{"formula": "LaCuOTe", "sg": "P4/nmm", "xc": "r²SCAN+rVV10", "cell volume per atom [Å³/atom]": 20.1}
{"formula": "monoclinic SrMg12Zn23O36", "sg": "Cm, No. 8", "xc": "r²SCANh", "calculated VBM–CBM gap [eV]": 2.96}
{"formula": "rhombohedral Ca2Al7", "sg": "R-3m, No. 166", "xc": "r²SCAN", "G [GPa]": 33, "tensile modulus [GPa]": 85}
{"formula": "monoclinic Hf2Cr2C3", "sg": "C2/m, No. 12", "xc": "r²SCAN+rVV10", "K_0 [GPa]": 194}
{"formula": "tetragonal Ti4PdZn", "sg": "P4/mmm, No. 123", "xc": "r²SCAN", "density ρ [g/cc]": 6.29, "energy above the convex hull of competing phases [meV atom⁻¹]": -5, "E_coh [eV/atom]": 4.37, "D(E_F) [per eV per atom]": 0.70}
{"formula": "rhombohedral Ba2Pt", "sg": "R-3m, No. 166", "xc": "r²SCAN", "cell volume per atom [Å³/atom]": 46.0}
{"formula": "cubic MoCr2", "sg": "Fd-3m, No. 227", "xc": "r²SCAN", "G [GPa]": 60, "tensile modulus [GPa]": 168}
{"formula": "VOCl", "sg": "Pmmn", "xc": "r²SCAN+U+rVV10", "G [GPa]": 29, "tensile modulus [GPa]": 72}
{"formula": "cubic LiRhGa2", "sg": "Fm-3m, No. 225", "xc": "r²SCAN+rVV10", "cell volume per atom [Å³/atom]": 13.4, "experiment": "volume 13.55 Å³/atom (diffraction)"}
{"formula": "monoclinic BiRuTe", "sg": "P21/c, No. 14", "xc": "r²SCAN+rVV10", "magnetic moment [μB per atom]": 0.00}
{"formula": "Na3BrCl2", "sg": "P-3m1", "xc": "r²SCAN", "magnetic moment [μB per atom]": 0.00}
{"formula": "AgMgGaSe3", "sg": "C2221", "xc": "r²SCAN+rVV10", "cell volume per atom [Å³/atom]": 24.9}
{"formula": "orthorhombic MnTi2O4", "sg": "Pnnm, No. 58", "xc": "r²SCAN", "density ρ [g/cc]": 4.56, "energy above the convex hull of competing phases [meV atom⁻¹]": 32, "E_coh [eV/atom]": 6.25, "experiment": "MnTi2O4 (spinel, Fd-3m): density 4.48 g/cm³ (X-ray density)"}
{"formula": "orthorhombic Sc11Ga20MoO48", "sg": "F222, No. 22", "xc": "r²SCAN", "ΔE_f [eV/atom]": -2.62}
{"formula": "tetragonal Ag4TeS5", "sg": "I4/m, No. 87", "xc": "r²SCANh", "calculated VBM–CBM gap [eV]": 0.00}
{"formula": "Zr2TaOs5B2", "sg": "P4/mbm", "xc": "r²SCAN", "ΔE_f [eV/atom]": -0.62}
{"formula": "tetragonal Ca2LaAgF8", "sg": "I4/mmm, No. 139", "case": "Se incorporated on the F sublattice (SeF)", "xc": "r²SCAN, against HSE06's band edges", "acceptor ionization energy [eV]": 2.62, "distance of the deepest charge transition level from the closer band edge [eV]": 2.62, "peak emission energy E_em of the defect [eV]": 1.78, "defect capture barrier E_b (classical) [eV]": 0.69}
{"formula": "LaTaO4", "sg": "C2/c", "xc": "r²SCAN", "ΔE_f [eV/atom]": -3.52}
{"formula": "triclinic U3Co2Ni4", "sg": "P-1, No. 2", "xc": "r²SCAN", "remark": "the magnetic order is undecided", "magnetic moment [μB per atom]": 0.52}
{"formula": "triclinic Rb2Sn3O7", "sg": "P-1, No. 2", "xc": "r²SCAN", "density ρ [g/cc]": 5.17, "energy above the convex hull of competing phases [meV atom⁻¹]": 23, "E_coh [eV/atom]": 4.42}
{"formula": "trigonal Mg3Nb6O11", "sg": "P-3m1, No. 164", "case": "(0001)-oriented surface", "xc": "GGA-PBEsol", "remark": "may be polar", "surface energy per unit area [J/m^2]": 1.50}
{"formula": "lead-tin yellow type I (Pb2SnO4)", "sg": "P42/mbc, No. 135", "case": "(110)-oriented surface", "xc": "r²SCAN", "surface energy per unit area [J/m^2]": 0.35}
{"formula": "monoclinic Nd2Si2O7", "sg": "P21/c, No. 14", "xc": "an optimally tuned hybrid (PBE-based)", "remark": "4f levels left out", "calculated energy difference ΔE_g between the smallest direct and fundamental band gaps using the optimally tuned (OT) hybrid [eV]": 0.00, "SR exact-exchange weight from optimal tuning [%]": 32.6, "spread of the Wannier function used for tuning [Å²]": 0.96}
{"formula": "orthorhombic Sc4BS3", "sg": "Cmmm, No. 65", "xc": "r²SCAN+rVV10", "density ρ [g/cc]": 3.50, "energy above the convex hull of competing phases [meV atom⁻¹]": 23, "E_coh [eV/atom]": 5.87, "D(E_F) [per eV per atom]": 0.23}